How well do first-principles methods describe 312 MAX phase Ti3SnC2?

### Young's modulus
| source | value | notes |
|---|---|---|
| DFT-r2SCAN | 297 GPa | calculated |
| lab | 245 GPa | 312 MAX phase, polycrystal, 298 K, nanoindentation |

### Lattice constant c
| source | value | notes |
|---|---|---|
| DFT-PBEsol | 18.52 Å | calculated |
| DFT-r2SCAN | 18.68 Å | calculated |
| lab | 18.641 Å | polycrystal |

### Density
| source | value | notes |
|---|---|---|
| DFT-PBEsol | 6.107 g/cm³ | calculated |
| r2SCAN+rVV10 | 6.01 g/cm³ | calculated |
| DFT-r2SCAN | 5.97 g/cm³ | calculated |
| lab | 5.95 g/cm³ | theoretical density from lattice parameters |

### Lattice constant a
| source | value | notes |
|---|---|---|
| DFT-r2SCAN | 3.137 Å | calculated |
| DFT-PBEsol | 3.116 Å | calculated |
| lab | 3.14 Å | - |